1. L10 PtV, -1% uniaxial strain parallel to [001]: r2SCAN (remark: without LO-TO splitting) highest zone-center phonon 237 cm⁻¹
2. tetragonal InBa2 in I4/mcm: OFR2 theoretical band gap 0.0 eV
3. tetragonal Ga2NbZrSb2 in P4mm: r2SCAN (remark: without LO-TO splitting) highest zone-center phonon 211 cm⁻¹
4. monoclinic N3SO2F in Cc, under an applied pressure of 0.5 GPa: PET-OMAD-S+D3(BJ) (machine-learned potential) volume 14 Å³ per atom
5. trigonal LaMg2As2 in P-3m1: PET-OMAD-S (machine-learned potential) elastic constant C44 40.00 GPa, Poisson's ratio (Hill average) 0.264, longitudinal speed of sound in a polycrystal 4.626 km/s, transverse speed of sound in a polycrystal 2.618 km/s, elastic Debye temperature 301.7 K
6. Sc2InN3 in P21/m: PET-OMAD-S (machine-learned potential) (remark: without LO-TO splitting) highest zone-center phonon 622 cm⁻¹
7. trigonal TiSi2C3 in P3m1: PBEsol bulk modulus 200 GPa
8. tetragonal TiPbO3: GW (G₀W₀@PBEsol) theoretical smallest direct gap 3.857 eV
9. tetragonal GaInZnS4 in I-4: SOGGA volume 21 Å³ per atom
10. orthorhombic AgLaBaS3 in Cmcm: PBEsol bulk modulus 50 GPa
11. CaCrF6 in R-3m: MACE-MPA-0 (machine-learned potential) volume 13 Å³ per atom; vs lab value: CaCrF6 (R-3): volume 14.54 Å³/atom (diffraction)
12. cubic MnPb2TeO6 in Fm-3m: HSE12 (remark: not the ground state) electron effective mass 0.33 electron masses
13. GaAl5P5As in Cm: GFN1-xTB (tight binding) lowest optical phonon at the zone centre (negative if imaginary) 69.34 cm⁻¹
14. orthorhombic Al2GaInN4 in Amm2, (001) in-plane biaxial strain of -1.5%: r2SCAN energy relative to the unstrained cell 4.373 meV/atom, mean in-plane stress, positive in tension -3.866 GPa
15. L10 CuAu, -0.8% uniaxial strain parallel to [001]: N12 (remark: doubtful) mean Fermi velocity 9.815 10⁵ m/s
16. monoclinic ZnNaRbS2 in C2/c, [010], [100] shear strain component = +5.4%: AM05 theoretical smallest direct gap 2.353 eV
17. cinnabar (HgS) in P3221: PET-OMAD-S+D3(BJ) (machine-learned potential) (remark: without LO-TO splitting) highest zone-center phonon 324 cm⁻¹; vs lab value: highest zone-centre phonon 342 cm⁻¹ (Raman and infrared spectroscopy)
18. rhombohedral In4Pt3 in R-3m: MACE-MPA-0 (machine-learned potential) (remark: without LO-TO splitting) highest zone-center phonon 160 cm⁻¹
19. rhombohedral NbLaBa2O6 in R-3, +1.6% biaxial strain in (0001), no Poisson relaxation: MACE-MPA-0 (machine-learned potential) energy relative to the unstrained cell 7.252 meV/atom, mean in-plane stress, positive in tension 4.174 GPa
20. MnNiCu2 in I-4m2: MACE-MPA-0 (machine-learned potential) elastic constant C44 95.97 GPa, Poisson's ratio (Hill average) 0.308, longitudinal speed of sound in a polycrystal 5.285 km/s, transverse speed of sound in a polycrystal 2.784 km/s, elastic Debye temperature 402.4 K
21. monoclinic LuBrI2 in P2_1/m, using the LaBrI2 cell parameters: PBEsol static dielectric constant 16
22. tetragonal GaInBa6O10 in I-42m, (001) in-plane biaxial strain of +1.5%: CHGNet 0.3.0 (machine-learned potential) (remark: without LO-TO splitting) highest zone-center phonon 540 cm⁻¹
23. monoclinic HfMgAsP in P2/m: optB88-vdW (remark: doubtful: it includes the strain energy of another functional's geometry) formation energy -0.9 eV per atom
24. InGeCrF6 in P3, +1.5% uniaxial strain along [11-20], other dimensions held: LDA magnetic moment 0.3 μB per atom